Calculated properties

Cu2In (space group Cmcm, #63), +1% isotropic strain within the (001) plane | LDA | density of states N(E) averaged over approximately EF ± 0.2 eV 0.263 states/eV per atom | E_strain 1.032 meV per atom | avg. in-plane stress (+ = tension) 1.294 GPa
InSn (space group P4/mmm), +1% uniaxial strain along [100] | optPBE-vdW | density of states N(E) averaged over approximately EF ± 0.2 eV 0.553 states/eV per atom | Fermi-surface average of vF 10.40 10⁵ m/s
HfGaS (space group P4/nmm, #129) | HSE06 | density of states N(E) averaged over approximately EF ± 0.2 eV 0.245 states/eV per atom
BaRh2In (space group R-3m, #166) | r2SCAN | density of states N(E) averaged over approximately EF ± 0.2 eV 0.707 states/eV per atom | Fermi-surface average of vF 3.836 10⁵ m/s | direction-averaged ωp 3.680 eV | in-plane Drude plasma frequency 4.308 eV | intraband plasma frequency ωp (E ∥ c) 1.871 eV | directionally averaged resistivity–mean free path product 16.32 10⁻¹⁶ Ω m²
L21 TiCo2Al | PBEsol | density of states N(E) averaged over approximately EF ± 0.2 eV 0.490 states/eV per atom | Fermi-surface average of vF 3.025 10⁵ m/s | spin polarization P close to the Fermi level 57.62 % | maximum local spin moment 0.574 μB [experimental value: ordered moment = 0.35 μB (for Co)]
CaPtPb2O6 (space group Cmmm, #65), ε_[100] = +1.5%, uniaxial | HSE06 (remark: doubtful: the average over energy may be far from the value at the Fermi level itself, and can even change the other way) | density of states N(E) averaged over approximately EF ± 0.2 eV 0.067 states/eV per atom
Ta3Pd2 (space group I4/mmm, #139), +2% biaxial strain in (001), no Poisson relaxation | PBEsol | density of states N(E) averaged over approximately EF ± 0.2 eV 0.729 states/eV per atom | E_strain 19.13 meV per atom | avg. in-plane stress (+ = tension) 8.910 GPa
YZr2Ni2 (space group I4/mmm) | LDA | density of states N(E) averaged over approximately EF ± 0.2 eV 0.886 states/eV per atom
Cu2HgGeSe2Te2 (space group Fmm2) | TM | density of states N(E) averaged over approximately EF ± 0.2 eV 0.084 states/eV per atom
Ta2Se (space group P4/nmm, #129) | r2SCAN+D3(BJ) | density of states N(E) averaged over approximately EF ± 0.2 eV 0.603 states/eV per atom
VNi (space group P2_1/m, #11), ε_[010] = +1.6%, uniaxial | r2SCAN+rVV10 | density of states N(E) averaged over approximately EF ± 0.2 eV 1.167 states/eV per atom | Fermi-surface average of vF 2.573 10⁵ m/s | E_strain 3.034 meV per atom | σ_uniaxial (tensile > 0) 5.119 GPa
Hf2LiGa (space group Fm-3m, #225), lattice fixed to that of Hf2CuGa | LDA | density of states N(E) averaged over approximately EF ± 0.2 eV 0.436 states/eV per atom | Fermi-surface average of vF 3.544 10⁵ m/s